Simulation summary

compound, space group, theory, remark, result, lab value
2H-MoTe2, P63/mmc, r²SCAN, -, highest hole effective mass in any crystal direction 1.90 m_e; separation ΔE between the top valence band and the next lower band at the hole band edge 0.44 eV; smallest vertical gap to the next band up among states near the conduction band edge 0.46 eV; smallest separation ΔE_min to the next band for near-edge hole states 0.02 eV; mean intralayer effective mass of holes with the r²SCAN functional 1.08 m_e, -
Cd2ZnSi2O7, P-421m, r²SCAN, -, highest hole effective mass in any crystal direction 12.74 m_e; separation ΔE between the top valence band and the next lower band at the hole band edge 0.07 eV; smallest vertical gap to the next band up among states near the conduction band edge 2.83 eV; smallest separation ΔE_min to the next band for near-edge hole states 0.00 eV; energy separation between the CBM and the opposite-spin conduction band edge 0.00 eV; abs(Ev↑ − Ev↓) 0.00 eV, -
TlInCl2, Pmma, r²SCAN+rVV10, -, highest hole effective mass in any crystal direction 2.23 m_e; separation ΔE between the top valence band and the next lower band at the hole band edge 1.47 eV; smallest vertical gap to the next band up among states near the conduction band edge 0.08 eV; smallest separation ΔE_min to the next band for near-edge hole states 1.42 eV; average in-plane hole effective mass 0.26 m_e, -
vacancy-ordered double perovskite K2PdCl6, Fm-3m, r²SCAN, -, "highest hole effective mass in any crystal direction 1.907 m_e; separation ΔE between the top valence band and the next lower band at the hole band edge 0.00 eV; maximum electron or hole effective mass over all directions 1.91 m_e; max(m*_DOS,e, m*_DOS,h) 7.56 m_e", -
BaH2, Pnma, r²SCAN+rVV10, -, highest hole effective mass in any crystal direction 5.88 m_e; separation ΔE between the top valence band and the next lower band at the hole band edge 0.28 eV; smallest vertical gap to the next band up among states near the conduction band edge 0.00 eV; smallest separation ΔE_min to the next band for near-edge hole states 0.00 eV; average effective mass of the heavier carrier 1.45 m_e; ⟨m*⟩(heavier carrier)/⟨m*⟩(lighter carrier) 2.27, -
CaHMnP, P4/nmm, r²SCAN, -, highest hole effective mass in any crystal direction 1.12 m_e; separation ΔE between the top valence band and the next lower band at the hole band edge 0.06 eV; smallest vertical gap to the next band up among states near the conduction band edge 0.00 eV; smallest separation ΔE_min to the next band for near-edge hole states 0.00 eV, -
orthorhombic Sb2Se3, Pnma, r²SCAN+rVV10, -, highest hole effective mass in any crystal direction 2.93 m_e; separation ΔE between the top valence band and the next lower band at the hole band edge 0.24 eV; smallest vertical gap to the next band up among states near the conduction band edge 0.00 eV; smallest separation ΔE_min to the next band for near-edge hole states 0.00 eV; energy separation between the CBM and the opposite-spin conduction band edge 0.00 eV; abs(Ev↑ − Ev↓) 0.00 eV, -
demicheleite-(Cl) (BiClS), -, r²SCAN, -, highest hole effective mass in any crystal direction 1.79 m_e; separation ΔE between the top valence band and the next lower band at the hole band edge 0.60 eV; smallest vertical gap to the next band up among states near the conduction band edge 0.40 eV; smallest separation ΔE_min to the next band for near-edge hole states 0.30 eV; r2SCAN limited electron DOS effective mass 1.14 m_e, -
SnGeS2, Pmn21, r²SCAN+rVV10, -, highest hole effective mass in any crystal direction 2.53 m_e; separation ΔE between the top valence band and the next lower band at the hole band edge 0.45 eV; smallest vertical gap to the next band up among states near the conduction band edge 0.50 eV; smallest separation ΔE_min to the next band for near-edge hole states 0.11 eV; electron mass mn* along the lightest direction parallel to the layers 0.30 m_e; in-plane electron mass anisotropy m*_max/m*_min 1.4, -
CuMnP2S6, C2, r²SCAN+rVV10, -, highest hole effective mass in any crystal direction 4.49 m_e; separation ΔE between the top valence band and the next lower band at the hole band edge 0.41 eV; smallest vertical gap to the next band up among states near the conduction band edge 1.57 eV; smallest separation ΔE_min to the next band for near-edge hole states 0.05 eV; energy separation between the CBM and the opposite-spin conduction band edge 0.00 eV; abs(Ev↑ − Ev↓) 0.00 eV, -
NaNbS2, P-6m2, r²SCAN+rVV10, -, highest hole effective mass in any crystal direction 0.87 m_e; separation ΔE between the top valence band and the next lower band at the hole band edge 2.73 eV; smallest vertical gap to the next band up among states near the conduction band edge 0.94 eV; minimum vertical separation between the two highest valence bands near the VBM 2.62 eV, -
Ag2I2TeZn, P3m1, r²SCAN+rVV10, or more, highest hole effective mass in any crystal direction 50 m_e, -
AlIO, Pmmn, r²SCAN, -, highest hole effective mass in any crystal direction 25.08 m_e; separation ΔE between the top valence band and the next lower band at the hole band edge 0.10 eV; smallest vertical gap to the next band up among states near the conduction band edge 0.25 eV; smallest separation ΔE_min to the next band for near-edge hole states 0.00 eV; mean intralayer effective mass of holes with the r²SCAN functional 0.42 m_e, -
S3SbTl3, R3m, r²SCAN, -, highest hole effective mass in any crystal direction 1.52 m_e; separation ΔE between the top valence band and the next lower band at the hole band edge 0.00 eV; smallest vertical gap to the next band up among states near the conduction band edge 0.26 eV; smallest separation ΔE_min to the next band for near-edge hole states 0.00 eV; average effective mass of the heavier carrier 1.03 m_e, "hole mass 0.196 m_e (light holes, 10 K, from exciton line shapes in wavelength-modulated reflection)"
double perovskite CdO6Sr2W, P21/c, r²SCAN, -, highest hole effective mass in any crystal direction 3.47 m_e; separation ΔE between the top valence band and the next lower band at the hole band edge 0.04 eV; smallest vertical gap to the next band up among states near the conduction band edge 0.04 eV; smallest separation ΔE_min to the next band for near-edge hole states 0.00 eV; energy separation between the CBM and the opposite-spin conduction band edge 0.00 eV; abs(Ev↑ − Ev↓) 0.00 eV, -
LiZn2BO4, Pmc21, r²SCAN, -, highest hole effective mass in any crystal direction 3.66 m_e; separation ΔE between the top valence band and the next lower band at the hole band edge 0.19 eV; smallest vertical gap to the next band up among states near the conduction band edge 1.63 eV; smallest separation ΔE_min to the next band for near-edge hole states 0.03 eV; energy separation between the CBM and the opposite-spin conduction band edge 0.00 eV; abs(Ev↑ − Ev↓) 0.00 eV, -
4H-Se2Sn, P63mc, r²SCAN+rVV10, -, highest hole effective mass in any crystal direction 1.61 m_e; separation ΔE between the top valence band and the next lower band at the hole band edge 0.44 eV; smallest vertical gap to the next band up among states near the conduction band edge 0.40 eV; smallest separation ΔE_min to the next band for near-edge hole states 0.00 eV; p-type Fermi surface complexity factor Nv*K* 9.3, -
BS, Pnnm, r²SCAN+rVV10, -, highest hole effective mass in any crystal direction 1.16 m_e; separation ΔE between the top valence band and the next lower band at the hole band edge 0.43 eV; smallest vertical gap to the next band up among states near the conduction band edge 0.00 eV; smallest separation ΔE_min to the next band for near-edge hole states 0.00 eV, "BS (R-3m): hole mass 0.93 m_e (in the basal plane, 295 K, micro-ARPES)"
δ-Y2S3, P21/m, r²SCAN, -, highest hole effective mass in any crystal direction 2.53 m_e; separation ΔE between the top valence band and the next lower band at the hole band edge 0.22 eV; minimum vertical separation between the two lowest conduction bands near the CBM 0.09 eV; smallest separation ΔE_min to the next band for near-edge hole states 0.14 eV; energy separation between the CBM and the opposite-spin conduction band edge 0.00 eV; abs(Ev↑ − Ev↓) 0.00 eV, -
BiBr6Cs2In, I4/m, r²SCAN+rVV10, -, highest hole effective mass in any crystal direction 0.15 m_e; separation ΔE between the top valence band and the next lower band at the hole band edge 2.73 eV; smallest vertical gap to the next band up among states near the conduction band edge 0.16 eV; smallest separation ΔE_min to the next band for near-edge hole states 2.63 eV; average effective mass of the heavier carrier 0.21 m_e, -
GeMg2O4, Imma, r²SCAN, -, highest hole effective mass in any crystal direction 12.58 m_e; separation ΔE between the top valence band and the next lower band at the hole band edge 0.22 eV; smallest vertical gap to the next band up among states near the conduction band edge 1.59 eV; smallest separation ΔE_min to the next band for near-edge hole states 0.06 eV, -
AgBaSb, P63/mmc, r²SCAN+rVV10, -, highest hole effective mass in any crystal direction 0.609 m_e; separation ΔE between the top valence band and the next lower band at the hole band edge 0.00 eV; electron DOS effective mass m*_DOS (limited) 0.98 m_e, -
beta-BiI, C2/m, r²SCAN+rVV10, -, highest hole effective mass in any crystal direction 0.72 m_e; separation ΔE between the top valence band and the next lower band at the hole band edge 0.47 eV; smallest vertical gap to the next band up among states near the conduction band edge 0.21 eV; smallest separation ΔE_min to the next band for near-edge hole states 0.36 eV, -
Cl2SeSn2, P-3m1, r²SCAN+rVV10, -, highest hole effective mass in any crystal direction 0.92 m_e; separation ΔE between the top valence band and the next lower band at the hole band edge 1.77 eV; smallest vertical gap to the next band up among states near the conduction band edge 1.13 eV; smallest separation ΔE_min to the next band for near-edge hole states 1.52 eV; energy separation between the CBM and the opposite-spin conduction band edge 0.00 eV; abs(Ev↑ − Ev↓) 0.00 eV, -
Li2O3Si, Cmc21, r²SCAN, -, highest hole effective mass in any crystal direction 3.70 m_e; separation ΔE between the top valence band and the next lower band at the hole band edge 0.00 eV; smallest vertical gap to the next band up among states near the conduction band edge 3.42 eV; smallest separation ΔE_min to the next band for near-edge hole states 0.00 eV, -
Bi2NaS4Tl, P2/m, r²SCAN+rVV10, -, highest hole effective mass in any crystal direction 0.17 m_e; separation ΔE between the top valence band and the next lower band at the hole band edge 2.13 eV; smallest vertical gap to the next band up among states near the conduction band edge 0.51 eV; smallest separation ΔE_min to the next band for near-edge hole states 1.99 eV; maximum electron or hole effective mass over all directions 0.25 m_e, -
BiLiO2, P2/c, r²SCAN, -, highest hole effective mass in any crystal direction 4.01 m_e; separation ΔE between the top valence band and the next lower band at the hole band edge 0.13 eV; smallest vertical gap to the next band up among states near the conduction band edge 0.01 eV; smallest separation ΔE_min to the next band for near-edge hole states 0.00 eV; energy separation between the CBM and the opposite-spin conduction band edge 0.00 eV; abs(Ev↑ − Ev↓) 0.00 eV, -
CaGeI4, P21/m, r²SCAN, -, "highest hole effective mass in any crystal direction 8.64 m_e; m*_DOS,h 5.56 m_e; separation ΔE between the top valence band and the next lower band at the hole band edge 0.24 eV; smallest separation ΔE_min to the next band for near-edge hole states 0.03 eV; in-plane electron mass anisotropy m*_max/m*_min 161.3; electron mass mn* along the lightest direction parallel to the layers 0.26 m_e", -
NNbO3Sr2, Immm, "a calculation of effective masses (r²SCAN on HSE06's structure, without spin-orbit coupling)", -, highest hole effective mass in any crystal direction 19.12 m_e; separation ΔE between the top valence band and the next lower band at the hole band edge 1.19 eV; smallest vertical gap to the next band up among states near the conduction band edge 1.07 eV; smallest separation ΔE_min to the next band for near-edge hole states 1.12 eV; energy separation between the CBM and the opposite-spin conduction band edge 0.00 eV; abs(Ev↑ − Ev↓) 0.00 eV, -
CsMnSb, P4/nmm, r²SCAN+rVV10, or more, highest hole effective mass in any crystal direction 50 m_e, -
NaAgPdCl6, P312, r²SCAN, -, "highest hole effective mass in any crystal direction 1.118 m_e; separation ΔE between the top valence band and the next lower band at the hole band edge 0.51 eV; maximum electron or hole effective mass over all directions 1.12 m_e; max(m*_DOS,e, m*_DOS,h) 1.56 m_e", -
1T-CCl2Sc2, P-3m1, r²SCAN+D4, or more, highest hole effective mass in any crystal direction 50 m_e, -